{"compound": "AgInSTe", "space_group": "R3m", "method": "SCAN", "density of states within about 0.2 eV of the Fermi level [states/eV per atom]": 0.316, "mean Fermi velocity [10⁵ m/s]": 5.468}
{"compound": "Fe₃CoB₂", "space_group": "Fmm2", "method": "DFT (LDA)", "density of states within about 0.2 eV of the Fermi level [states/eV per atom]": 0.755, "spin polarisation near the Fermi level [%]": -27.26, "largest spin moment on one atom [μB]": 2.116}
{"compound": "ZrNiCu", "space_group": "P6̄2m", "method": "DFT-PBE", "density of states within about 0.2 eV of the Fermi level [states/eV per atom]": 0.749}
{"compound": "Ta₆CN₂", "space_group": "P312", "method": "DFT-PBE", "density of states within about 0.2 eV of the Fermi level [states/eV per atom]": 0.286}
{"compound": "trilithium antimonide", "space_group": "Pm3̄m", "method": "DFT (LDA)", "remark": "doubtful", "density of states within about 0.2 eV of the Fermi level [states/eV per atom]": 0.442, "mean Fermi velocity [10⁵ m/s]": 5.683}
{"compound": "AlCoPtNi", "space_group": "Pmmm", "system": "+2% uniaxial strain along [001], other dimensions held", "method": "DFT-PBEsol", "density of states within about 0.2 eV of the Fermi level [states/eV per atom]": 1.036, "mean Fermi velocity [10⁵ m/s]": 2.242, "spin polarisation near the Fermi level [%]": -68.13, "largest spin moment on one atom [μB]": 1.320, "energy relative to the unstrained cell [meV/atom]": 3.734, "uniaxial stress, positive in tension [GPa]": 4.942}
{"compound": "SnWS₄", "space_group": "P2/m", "method": "rev-vdW-DF2", "density of states within about 0.2 eV of the Fermi level [states/eV per atom]": 0.270}
{"compound": "platinum monosilicide", "space_group": "P2₁3", "method": "revPBE", "density of states within about 0.2 eV of the Fermi level [states/eV per atom]": 0.249}
{"compound": "Pt₄GeSi₃", "space_group": "Pm", "system": "+2% uniaxial strain along [100]", "method": "SCAN", "density of states within about 0.2 eV of the Fermi level [states/eV per atom]": 0.232}
{"compound": "TiTaSiGe", "space_group": "Pmmm", "system": "-3% biaxial strain in the (010) plane", "method": "DFT-PBE", "density of states within about 0.2 eV of the Fermi level [states/eV per atom]": 0.443, "energy relative to the unstrained cell [meV/atom]": 37.83, "mean in-plane stress, positive in tension [GPa]": -13.27}
{"compound": "AgCuPtSn", "space_group": "F-43m", "method": "rSCAN", "density of states within about 0.2 eV of the Fermi level [states/eV per atom]": 0.321, "mean Fermi velocity [10⁵ m/s]": 10.33}
{"compound": "TiMoTe₄", "system": "ultrathin sheet, +1% uniaxial strain along a shortest lattice vector", "method": "DFT-PBEsol", "density of states within about 0.2 eV of the Fermi level [states/eV per atom]": 0.697, "energy relative to the unstrained cell [meV/atom]": 0.636, "uniaxial stress, positive in tension [N/m]": 0.543}
{"compound": "Hf2WTi2N5", "space_group": "Imm2", "method": "DFT-PBE", "density of states within about 0.2 eV of the Fermi level [states/eV per atom]": 0.474}
{"compound": "TiMoN₂", "space_group": "R3̄m", "method": "DFT-PBE", "density of states within about 0.2 eV of the Fermi level [states/eV per atom]": 0.535, "mean Fermi velocity [10⁵ m/s]": 5.448}
{"compound": "BiRuTi₂O₆", "space_group": "R3", "method": "DFT-PBEsol", "density of states within about 0.2 eV of the Fermi level [states/eV per atom]": 0.342}
{"compound": "SrAl2Si2", "space_group": "P-3m1", "system": "at 1.5 GPa", "experimental value": "SrAl2Si2 (P-3m1) at ambient pressure: melting point = 1293 K (thermal analysis)", "method": "DFT (r2SCAN)", "density of states within about 0.2 eV of the Fermi level [states/eV per atom]": 0.092, "melting point [K]": 1300}